PET-OMat-S+D3(BJ) (machine-learned potential) run on Sb2Se2Te [R3m], biaxially strained by +1% in the (0001) plane finished: volume = 28.3 Å³ per atom [expt.: unstrained Sb2Se2Te (R3m): volume 28.79 Å³/atom (diffraction)]
MACE-MPA-0 (machine-learned potential) run on PdIr3GeSi [Pmma] finished: compression modulus = 241 GPa
PBE run on C3Sn3N8 [P-6], pressurized to 10 GPa finished: volume = 10.0 Å³ per atom
PBEsol run on Ge3N4 [P31c] finished: volume = 12.5 Å³ per atom
PET-OMAD-S (machine-learned potential) run on PbBe2Ge2 [P4/nmm], uniaxially strained by +1.5% along [100] finished: volume = 16.8 Å³ per atom
PBE run on CaH2 [Fm-3m] finished: volume = 13.3 Å³ per atom [expt.: CaH2 (Pnma): volume 12.23 Å³/atom (293 K, diffraction)]
r2SCAN run on Al3NAs2 [I-4m2] finished: Voigt–Reuss–Hill shear modulus = 55.85 GPa, VRH-averaged elastic modulus E = 141.4 GPa, elastic modulus C11 = 195.1 GPa, elastic modulus C12 = 50.43 GPa, elastic modulus C13 = 74.35 GPa
revPBE+D3(BJ) run on Ba2HgO3 [C2/c] finished: electron effective mass = 0.52 m_e